Simulation summary

GGA-PBE gives Pb3Se2Te (space group No. 71) a longest Pb bond length in the first coordination shell of 3.262 Å.
GGA-PBEsol gives hexagonal MoP (-2% strain applied along the [11-20] axis) an average volume per atom of 14 Å3/atom. As measured, unstrained MoP (P-6m2) has a volume of 14.35 Å³/atom (diffraction).
MACE-MPA-0 (machine-learned potential) gives TiO2 (space group No. 136) (lattice fixed to that of SnO2) a lowest optical phonon frequency at Γ (imaginary shown as negative) of -325.1 cm⁻¹.
GGA-PBE gives ε-CoSi (+1.5% biaxial strain parallel to (001)) a theoretical band gap of 0.0 eV.
r²SCAN gives Ru2B3 (space group No. 194) (-0.5% biaxial strain parallel to (0001)) an average volume per atom of 9 Å3/atom. Experimentally, unstrained Ru2B3 (P63/mmc) has a volume of 9.36 Å³/atom (diffraction).
PET-OMat-S (machine-learned potential) gives Mg2AuIn (space group No. 25) (+2% biaxial strain parallel to (010)) an average volume per atom of 22 Å3/atom.
MACE-MPA-0 (machine-learned potential) predicts that Ti4Co7Si6 (space group No. 229) has a K0 of 180 GPa.
WC predicts that ordered Hf0.25Ti0.75O2 (space group No. 65) has a theoretical smallest direct gap of 2.032 eV.